Computed values

optB88-vdW run on BiSn2Ag12Sb (I4/mmm) finished: average DOS within approximately ±0.4 eV of the Fermi level = 0.283 states/eV per atom
DFT-r2SCAN run on Bi2InS4I (C2/m), +1.5% biaxial strain in the (001) plane finished: volume = 28 A^3/atom
DFT-PBEsol run on RhCo (Pnma) finished: volume = 12 A^3/atom
DFT-PBEsol run on VPbF6 (R-3) finished: volume = 16 A^3/atom
rSCAN run on Ba2Ca2PBiS (I4mm) finished: harmonic average of the effective mass of holes over crystal directions = 0.284 m_0
HSE12 run on CdIn2MgCl6 (R3) finished: theoretical bandgap energy = 3.7 eV
r2SCAN-L run on Cu2RbCsH4 (F-43m) finished: volume = 15 A^3/atom
DFT-PBEsol run on BaPdO3 (P63/mmc) finished: harmonic average of the effective mass of holes over crystal directions = 2.911 m_0
PBEsol+SOC run on PdCd (Pm-3m) finished: volume = 17 A^3/atom [lab value: PdCd (P4/mmm): volume 16.64 Å³/atom (diffraction)]
DD-RSH-CAM run on Na2CsPO4 (I-42m) finished: theoretical Eg^dir = 8.311 eV
HISS run on NiPt4 (I4/mmm) (remark: doubtful) finished: degree of spin polarisation around EF = -52.41 %
DFT-r2SCAN run on In5GaAs3Sb3 (Pmm2), uniaxial strain ∥ [100]: +3.6%, transverse dimensions constant finished: ΔE vs. the undeformed cell = 10.70 meV per atom, σ_uniaxial (tensile > 0) = 2.955 GPa